DFT results

Compound	Symmetry	System	Functional	Remark	Result	experiment
spinel cobalt orthosilicate	-	(001) biaxial strain, ε = -0.5%	DFT-PBE	-	ρ_calc 5.165 g cm⁻³; average nearest-neighbor distance ⟨d_NN⟩ 1.783 angstrom; shortest bond length from Si to its first coordination sphere 1.661 angstrom; maximum first-shell Si–neighbour separation r_max 1.661 angstrom; strain perpendicular to the (001) plane 0.479 %	unstrained Co2SiO4 (spinel, Fd-3m): density = 5.17 g/cm³
half-Heusler ZrCoBi	-	-	DFT-r2SCAN	-	cell volume per atom 19.7 Å3/atom	-
CdFe2O4	I41/amd	-1% biaxial strain in the (001) plane	MACE-MPA-0 (machine-learned potential)	doubtful	ΔE vs. the undeformed cell 1.197 meV per atom; average of the two in-plane principal stresses (tension taken as positive) -1.524 GPa	-
Ta2TiVC4	#12	uniaxially strained by +2% along [010]	DFT-PBEsol	-	maximum first-shell V–neighbour separation r_max 2.148 angstrom; avg. transverse strain ε_T -0.452 %	-
Cd4Se2STe	Pmm2	-1.5% uniaxial strain along [100]	DFT-PBE	-	cell volume per atom 30.1 Å3/atom	-
PdZnAl	#216	-	DFT-PBE	-	c44 2.23 GPa; ν_H 0.486; longitudinal sound velocity v_l (polycrystalline) 4.037 km s⁻¹; S-wave velocity of the polycrystalline material 0.666 km s⁻¹; Debye temperature (elastic) 87.38 K	-
Cd2ZnTe3	Cmc21	-	DFT-PBEsol	-	cell volume per atom 32.0 Å3/atom	-
Ti3Co3GeSi2	#189	P = 12 GPa	DFT-PBE	-	DOS near E_F (about ±0.2 eV) 0.695 states/eV per atom	-
Ag2MnTlF7	#74	-	PBE+U	-	total magnetic moment per atom 0.00 μ_B/atom	-
ordered WS0.75Se1.25	#156	15% unlike-species pairs, P3m1 ordering	RPBE	doubtful: it includes the strain energy of another functional's geometry	ΔE relative to the P3m1 ordered structure (30% unlike pairs) 1.151 meV per atom	-
Co4Hf4Si7	#139	uniaxially strained by +1% along [001]	DFT-PBEsol	-	cell volume per atom 13.6 Å3/atom	-
VSnS2Se2	#156	(0001) biaxial strain, ε = +1%	PBE+D3(BJ)	-	unit-cell edge length a 3.584 angstrom; lattice parameter c 11.67 angstrom; ρ_calc 5.009 g cm⁻³; average nearest-neighbor distance ⟨d_NN⟩ 2.528 angstrom; shortest bond length from S to its first coordination sphere 2.403 angstrom; maximum first-shell S–neighbour separation r_max 2.567 angstrom	-
tantalum disulfide	-	two-dimensional crystal	DFT-PBE	-	vacuum work function 5.03 eV	-
ordered Mg0.5Zn0.5O	#8	uniaxially strained by +1.2% along [010]	DFT-PBE	-	m_e* 0.26 m₀	-
α-cristobalite SiO2	P41212	+2.25% shear strain between [110] and [001]	DFT-PBEsol	without LO-TO splitting	maximum zone-center phonon frequency (no LO-TO splitting) 1177 cm-1	unstrained SiO2 (P41212): highest zone-centre phonon = 1196 cm⁻¹ (powder, infrared spectroscopy)
ordered Cd0.2Zn0.8Se	#160	-	LAK	-	m_e* 0.15 m₀	-
BAs	-	sheet	r²SCAN+D3(BJ)	-	valence band maximum below the vacuum level 5.08 eV	-
WMoSeSTe2	P3m1	+4.5% biaxial strain in the (0001) plane	rev-vdW-DF2	-	unit-cell edge length a 3.534 angstrom; lattice parameter c 26.10 angstrom; ρ_calc 7.600 g cm⁻³; average nearest-neighbor distance ⟨d_NN⟩ 2.606 angstrom; shortest bond length from Mo to its first coordination sphere 2.484 angstrom; maximum first-shell Mo–neighbour separation r_max 2.751 angstrom	-
HfTi2VSi4	#25	P = 8 GPa	TPSS	-	DOS near E_F (about ±0.2 eV) 0.524 states/eV per atom	-
HfSnSe2S2	-	two-dimensional crystal, +1.6% in-plane uniaxial strain perpendicular to the shortest lattice vector	PET-OMat-S+D3(BJ) (machine-learned potential)	-	ΔE vs. the undeformed cell 1.676 meV per atom; σ_2D (uniaxial, tensile positive) 0.821 N/m	-
LaNdFeO4	I4mm	-	DFT-PBEsol	-	total magnetic moment per atom 0.84 μ_B/atom	-
NaLiAsPN4	#82	uniaxial ε_[001] = +1.5%, ε_⊥ = 0	DFT-PBEsol	doubtful	hole eff. mass (directional harmonic avg.) 1.401 m₀	-
CaHgSn2	#123	-	PBEsol+D3(BJ)	doubtful	avg. Fermi velocity v_F 6.661 10⁵ m/s	-
InGa3Sb2P6	P-4m2	on the lattice of InGa3Al2P6	MS2	-	DOS near E_F (about ±0.4 eV) 0.430 states/eV per atom	-
ScLuAl2O6	#164	+0.75% [0001]/[1-100] shear strain	DFT-PBEsol	-	calculated minimum direct band gap 3.983 eV	-
hexagonal LiO	P63/mmc	-0.5% uniaxial strain along [11-20]	PET-MAD-S 1.6 (machine-learned potential)	-	ΔE vs. the undeformed cell 0.109 meV per atom; uniaxial stress (tension positive) -0.892 GPa	-
GaB3P4	#215	-	MACE-MPA-0 (machine-learned potential)	-	E_form -0.20 eV atom⁻¹	-
Pd4Cu5Sn3	P3m1	-	DFT-PBEsol	-	DOS near E_F (about ±0.4 eV) 0.343 states/eV per atom	-
Ba3HfZr2O9	#65	-	DFT-PBEsol	doubtful	hole eff. mass (directional harmonic avg.) 1.213 m₀	-
Fe2MnNi2	#107	-	rSCAN	-	total magnetic moment per atom 1.96 μ_B/atom	-
ScInN2	R-3m	-1.6% biaxial strain in the (0001) plane	DFT-PBE	-	cell volume per atom 12.1 Å3/atom	-
CaCu3Ru4O12	Im-3	-	DFT-PBEsol	-	DOS near E_F (about ±0.4 eV) 0.803 states/eV per atom; maximum site-projected spin moment 0.001 μ_B	-